Compound & Space group & Case & Method & Remark & Net moment [μB per atom] & experiment \\
\hline
praseodymium(III) oxide (Pr$_{2}$O$_{3}$) & P$\bar{3}$m1 & uniaxial ε_[0001] = +1%, ε$_{⊥}$ = 0 & DFT (PBEsol) & - & 0.80 & - \\
cubic barium ruthenate & - & - & DFT (PBEsol) & - & 0.23 & saturation moment per atom 0.16 μB (3C cubic perovskite) \\
Ca$_{5}$Mn$_{4}$CO$_{13}$ & Pm & - & r2SCAN meta-GGA & - & 0.70 & - \\
Mn3Ni3Ge2 & Amm2 & - & PW91 & - & 0.81 & - \\
LiIrF6 & R-3 & - & vdW-DF-cx & - & 0.25 & - \\
L10 CoPt & P4/mmm & - & r2SCAN meta-GGA & - & 1.24 & net moment 1.2 μB/atom \\
Mn2Zn2N & Cmmm & - & DFT (PBEsol) & not the ground state & 0.68 & - \\
manganese iodide (MnI$_{2}$) & - & two-dimensional crystal & WC & - & 1.67 & - \\
Fe4Co3 & R3 & - & r2SCAN meta-GGA & - & 2.33 & - \\
cadmium iron oxide CdFeO$_{2}$ & P4/mmm & - & r2SCAN meta-GGA & - & 0.92 & - \\
iron carbide (Fe$_{3}$C) & Pnma & -2.4% (001) biaxial strain, out-of-plane dimension fixed & revPBE & - & 1.28 & unstrained Fe3C (cementite, Pnma): saturation moment per atom 1.2 μB (291 K, average per Fe atom at 18 C) \\
strontium magnesium manganese fluoride Sr$_{2}$MgMn$_{2}$F$_{10}$ & C2/m & - & PBE+U & - & 0.00 & - \\
ilmenite-type manganese metastannate & R$\bar{3}$ & under an applied pressure of 3 GPa & DFT (PBEsol) & - & 0.00 & - \\
SrMnCO2 & Pmmm & +1% uniaxial strain along [100] & DFT (PBE) & - & 0.00 & - \\
MnNiInSn & F-43m & - & PW91 & - & 1.00 & - \\
Mo3Ru3Co & R3m & - & DFT (PBEsol) & - & 0.11 & - \\
yttrium nickel germanide YNiGe & Pnma & - & DFT (PBE) & - & 0.00 & - \\
Ti$_{2}$MnOs intermetallic & Fm$\bar{3}$m & under an applied pressure of 3 GPa & DFT (PBE) & - & 0.12 & - \\
Fe$_{2}$CoNi intermetallic & P4/mmm & - & DFT (PBEsol) & - & 1.62 & - \\
zirconium vanadium ruthenium silicide Zr$_{2}$VRu$_{3}$Si$_{3}$ & Amm2 & +2% (001) biaxial strain, out-of-plane dimension fixed & DFT (PBE) & - & 0.15 & - \\
K2NaNi2F7 & I4/mmm & - & PBE+U & - & 0.00 & - \\
MnFePdNi$_{5}$ intermetallic & Immm & - & DFT (PBEsol) & - & 1.21 & - \\
NiCu intermetallic & R$\bar{3}$m & lattice fixed to that of PtCu & vdW-DF-cx & - & 0.06 & - \\
cobalt(II) chloride (CoCl$_{2}$) & C2/m & - & rVV10 & - & 0.00 & - \\